Simulation summary

| Formula | Symmetry | Case | measured | Functional | Remark | Highest phonon wavenumber at q = 0 (without LO–TO splitting) [1/cm] |
|---|---|---|---|---|---|---|
| HfZr2V2N5 | R-3m | - | - | PET-MAD-S 1.6 (machine-learned potential) | without LO-TO splitting | 615 |
| Cu2PdSn | F-43m | - | - | PET-OMat-S (machine-learned potential) | without LO-TO splitting | 174 |
| SnSi4C5 | I-4m2 | - | - | GFN1-xTB (tight binding) | without LO-TO splitting | 791 |
| wurtzite AlAs | P63mc | +3.6% biaxial strain in the (10-10) plane | unstrained AlAs (zinc blende, F-43m): highest zone-centre phonon 363 cm⁻¹ (Raman) | DFT-PBE | without LO-TO splitting | 335 |
| Li2AlPTe | P4/mmm | - | - | DFT-PBEsol | without LO-TO splitting | 445 |
| PbSi5Ge6 | Cm | - | - | MACE-MPA-0 (machine-learned potential) | without LO-TO splitting | 319 |
| YTlTe2 | I4/mcm | - | - | DFT-PBEsol | without LO-TO splitting | 184 |
| PbSe | - | sheet | - | PET-OMAD-S (machine-learned potential) | without LO-TO splitting | 186 |
| TiO2 | P3221 | - | TiO2 (P42/mnm): highest zone-centre phonon 828 cm⁻¹ (300 K, polarised Raman) | DFT-PBE | without LO-TO splitting | 953 |
| Co3GeSi2 | Cmmm | - | - | PET-OMat-S (machine-learned potential) | without LO-TO splitting | 331 |
| Sb2Al2P3As | Amm2 | - | - | PET-OMat-S (machine-learned potential) | without LO-TO splitting | 430 |
| zinc-blende HgSe | F-43m | -1.2% biaxial strain in the (111) plane | unstrained HgSe (F-43m): highest zone-centre phonon 132 cm⁻¹ (far-infrared reflectivity) | DFT-r2SCAN | without LO-TO splitting | 120 |